Simulation summary

Compound  Symmetry  Case  Method  Remark  Result  experimental value
SrMg$_2$Bi$_2$  No. 139  -  SevenNet-l3i5+D3(BJ) (machine-learned potential)  -  volume 31 Å³/atom  -
AgCuHfSe$_3$  No. 63  -  DFT-HSE06  doubtful: it includes the strain energy of another functional's geometry  formation energy -0.8 eV/atom  -
CoSi  Pnma  +1% uniaxial strain along [010], other dimensions held  GFN1-xTB (tight binding)  doubtful: it relaxed to a cell whose proportions differ from the given one's by over 8%  energy relative to the unstrained cell 0.721 meV/atom; uniaxial stress, positive in tension 1.719 GPa  -
Ga$_2$GeTe  No. 122  at 4 GPa  DFT (LDA)  -  lowest optical phonon at the zone centre (negative if imaginary) 47.77 cm⁻¹  -
AgTlSe$_2$  No. 12  -  DFT-PBEsol  -  computed band gap 0.0 eV  AgTlSe2 (phase not stated): band gap = 0.72 eV
PbCr$_2$O$_6$  No. 162  -  HSE12s  -  volume 12 Å³/atom  -
CuHg$_2$InSe$_4$  No. 82  -0.5% biaxial strain in the (001) plane  DFT-HSE06  -  computed band gap 0.3 eV  -
NbSiP  No. 129  -  vdW-DF-C09  -  volume 15 Å³/atom  -
CoSn  No. 11  -  PBEsol+DMFT  -  computed band gap 0.0 eV  CoSn (P6/mmm): band gap = 0 eV (metallic, no gap)
BeZn2S3  Imm2  at 9 GPa  DFT (LDA)  without LO-TO splitting  highest zone-center phonon frequency 635 cm-1  -
LaAlTa$_2$O$_8$  No. 44  -  DFT-r2SCAN  -  mean electron effective mass 1.26 m_e  -
Ba$_2$TlVO$_6$  No. 87  -  DFT-r2SCAN  doubtful  hole mass (harmonic mean over directions) 0.787 m_e; shear modulus (Hill average) 69.11 GPa; Young's modulus (Hill average) 178.9 GPa; elastic constant C11 237.7 GPa; elastic constant C12 97.93 GPa  -